[PBEsol] GaGd2Ir3 [R-3m, no. 166]: volume = 18 Å³/atom
[AM05] BaO3Sn2 [C2/c, no. 15] (remark: doubtful): mean electron mass = 0.63 m_e
[BLYP] Au2CaGa3 [P6/mmm, no. 191]: density of states within about 0.2 eV of the Fermi level = 0.389 states/eV per atom
[r2SCAN] ordered MgSe0.5Te0.5 [R-3m, no. 166], external pressure of 4 GPa (remark: without LO-TO splitting): top optical phonon = 327 cm-1
[r2SCAN] AuBr2ClCs4 [P2/m, no. 10] (remark: doubtful): hole mass (harmonic mean over directions) = 2.002 m_e
[PBEsol] Co2Ru3Ta [P-6m2, no. 187] (remark: without LO-TO splitting): top optical phonon = 294 cm-1
[optB88-vdW] YPd [Cmcm]: volume = 22 Å³/atom
[r2SCAN] Eu4PdPt [C2/m, no. 12]: density of states within about 0.2 eV of the Fermi level = 1.958 states/eV per atom, spin polarisation near the Fermi level = 78.97 %, shear modulus (Hill average) = 7.80 GPa, Young's modulus (Hill average) = 20.48 GPa, largest spin moment on one atom = 6.862 μB, Poisson's ratio (Hill average) = 0.312
[LAK] Al, -3.6% strain along the [111] axis, no transverse cell relaxation: resistivity times mean free path, ρλ (in the basal plane) = 5.242 10⁻¹⁶ Ω m², resistivity times mean free path, ρλ (along c) = 5.811 10⁻¹⁶ Ω m²
[PET-OMat-S (machine-learned potential)] CaFe2Ir2Sn4Sr [C222, no. 21] (remark: not the ground state; without LO-TO splitting): top optical phonon = 218 cm-1
[WC] BiMnRu2 [Fm-3m, no. 225], at the lattice parameters of MnRu2Sb: calculated band gap = 0.0 eV
[r2SCAN+D3(BJ)] Al4S2SeTe [R3m, no. 160], external pressure of 4 GPa: change in volume = -9.166 %
[LDA (VWN)] CuPd3 [I4/mmm, no. 139]: calculated band gap = 0.0 eV
[mBJ] Al3As2InP2 [Cm, no. 8]: calculated band gap = 2.2 eV
[r2SCAN] LaO4W [Cmmm, no. 65]: volume = 14 Å³/atom
[BLYP] TeZn [R3m, no. 160]: calculated smallest direct gap = 0.708 eV; vs measured: TeZn (F-43m): band gap = 2.26 eV
[LDA] RuW3 [Pm-3n, no. 223]: volume = 15 Å³/atom
[r2SCAN] CoPt3Si8 [Cmmm]: density of states within about 0.4 eV of the Fermi level = 0.151 states/eV per atom
[PET-MAD-S 1.6 (machine-learned potential)] AlGa6La [P4/mmm, no. 123] (remark: without LO-TO splitting): top optical phonon = 282 cm-1
[r2SCAN] S2Y [C2/m, no. 12]: mean electronic relative permittivity = 6.216, long-wavelength refractive index (mean over directions) = 2.493
[PBEsol] Cs2Li4PSb [Pmm2, no. 25] (remark: without LO-TO splitting): top optical phonon = 452 cm-1
[PBEsol] ordered AlP0.5As0.5 [R3m, no. 160], (0001) plane strained biaxially by +0.75%: energy relative to the unstrained cell = 1.271 meV/atom, mean in-plane stress, positive in tension = 1.264 GPa
[PET-MAD-S 1.6 (machine-learned potential)] Ag, uniaxial strain ∥ [110]: +2%: energy relative to the unstrained cell = 1.621 meV/atom, uniaxial stress, positive in tension = 1.408 GPa
[HSE06] BaLaO6SrTa [R3, no. 146] (remark: doubtful: it includes the strain energy of another functional's geometry): energy of mixing from Ba2LaTaO6 and Sr2LaTaO6 in the R-3 structure = 4.771 meV/atom